Simulation summary

GGA-PBEsol predicts that Ta2O5 (C2/m) (+1.6% uniaxial strain along [001]) has a volume of 18.1 Å3/atom. Experimentally, unstrained Ta2O5 (Pmmm) has a volume of 12.73 Å³/atom (diffraction).

GGA-PBEsol gives cubic CrRh3 (Pm-3m, no. 221) (spins parallel) a volume of 13.1 Å3/atom.

GGA-PBEsol gives trigonal ordered MnSb0.5As0.25P0.25 (P-3m1, no. 164) a lowest optical phonon frequency at Γ (imaginary shown as negative) of 89.51 1/cm.

GGA-PBEsol gives tetragonal K3Mg2F7 (I4/mmm, no. 139) (-2% biaxial strain in the (001) plane) a harmonic mean of the directional hole effective masses of 3.322 m_0, an energy difference ΔE with respect to the unstrained lattice of 5.472 meV per atom and an average in-plane stress (tensile positive) of -2.880 GPa.

r2SCAN+D3(BJ) predicts that trigonal NbSnS2Se2 (P-3m1, no. 164) (+0.5% biaxial strain in the (0001) plane) has a lattice constant a of 3.600 Å, a lattice parameter c of 12.04 Å, a D_calc of 5.330 g/cm3, a mean nearest-neighbour (NN) spacing of 2.587 Å, a distance from selenium to the closest atom in its first coordination shell of 2.619 Å and a longest Se–X distance (X = first-shell neighbor) of 2.619 Å.

OFR2 predicts that tetragonal LaLuAl2O6 (P4/mmm, no. 123) has a harmonic mean of the directional hole effective masses of 0.827 m_0.

r²SCAN gives rhombohedral Li3NbS3Se (R3m, no. 160) (remark: doubtful) a harmonic mean of the directional hole effective masses of 2.123 m_0.

GGA-PBEsol gives NaLa2TaO6 (P21/c) (-1.5% biaxial strain in the (001) plane) a theoretical smallest direct gap of 4.194 eV.

r2SCAN+D3(BJ) gives trigonal ZrTaSTe3 (P3m1, no. 156) a lattice constant a of 3.733 Å, a lattice parameter c of 13.23 Å, a D_calc of 7.144 g/cm3, a mean nearest-neighbour (NN) spacing of 2.740 Å, a distance from tellurium to the closest atom in its first coordination shell of 2.820 Å and a longest Te–X distance (X = first-shell neighbor) of 2.863 Å.

WC predicts that Ti2ZnN MAX phase (+2% biaxial strain in the (0001) plane) has an average DOS within approximately ±0.2 eV of the Fermi level of 0.489 states/eV per atom.

rVV10 predicts that monoclinic C3H6N2S (P2_1/c, no. 14) (at 0.5 GPa) has a lowest optical phonon frequency at Γ (imaginary shown as negative) of 19.33 1/cm.

GGA-PBEsol gives Mg2TiPb (P4/mmm) (remark: without LO-TO splitting) a highest Γ-point phonon frequency of 280 1/cm.

HSE gives CaNiGe2 (Cmcm) an average DOS within approximately ±0.2 eV of the Fermi level of 0.303 states/eV per atom.

r²SCAN gives VZrCN (R3m) an average DOS within approximately ±0.2 eV of the Fermi level of 0.440 states/eV per atom and a Fermi velocity averaged over the Fermi surface of 4.074 10⁵ m/s.

GGA-PBEsol gives orthorhombic PbCdSn2TeSe3 (Pmmm, no. 47) (remark: doubtful) an average DOS within approximately ±0.4 eV of the Fermi level of 0.117 states/eV per atom.

LDA gives tetragonal ZnY2Pd3 (P4/mmm, no. 123) (remark: doubtful: the k-mesh, or the interpolation on it, may be too coarse) an average DOS within approximately ±0.2 eV of the Fermi level of 0.483 states/eV per atom.

r²SCAN gives Cs2Au2HfSe4 (C222) a volume of 31.1 Å3/atom.

r²SCAN gives hexagonal TiMoN2 (P6_3/mmc, no. 194) (+0.75% shear strain between [1-100] and [0001]) a mean nearest-neighbour (NN) spacing of 2.150 Å, a distance from nitrogen to the closest atom in its first coordination shell of 2.146 Å and a longest N–X distance (X = first-shell neighbor) of 2.174 Å.

GGA-PBEsol predicts that orthorhombic MnFe2Co2 (Fmm2, no. 42) has a lattice constant a of 2.762 Å, a b of 3.964 Å, a lattice parameter c of 19.82 Å, a D_calc of 8.707 g/cm3, a mean nearest-neighbour (NN) spacing of 2.414 Å and a distance from manganese to the closest atom in its first coordination shell of 2.415 Å.

r²SCAN gives cubic PdGe (palladium monogermanide) (F-43m, no. 216) a D_calc of 6.864 g/cm3, a mean nearest-neighbour (NN) spacing of 2.414 Å, a lattice constant a of 5.575 Å and a shortest distance between palladium and a neighbouring atom of 2.414 Å.

TPSS predicts that triclinic SrAg2SiO3Se (P1, no. 1) has a harmonic mean of the directional hole effective masses of 0.760 m_0.

MACE-MPA-0 (machine-learned potential) gives YbAg2P2 (P-3m1) (on the lattice of YbZn2P2) an arithmetic mean of the Voigt and Reuss shear moduli of 31.90 GPa, a VRH Young's modulus of 86.51 GPa, a c11 of 143.2 GPa, a c12 of 93.23 GPa, a c13 of 73.34 GPa and a c33 of 138.5 GPa.

HSE12s predicts that tetragonal Sr3MnFeO7 (I4mm, no. 107) has a theoretical bandgap of 0.00 eV.

r²SCAN gives rhombohedral HfMoCN (R3m, no. 160) a D_calc of 11.24 g/cm3, a mean nearest-neighbour (NN) spacing of 2.193 Å, a lattice constant a of 3.151 Å, a lattice parameter c of 15.48 Å and an average distance from the Hf site to its 6 nearest neighbors of 2.232 Å.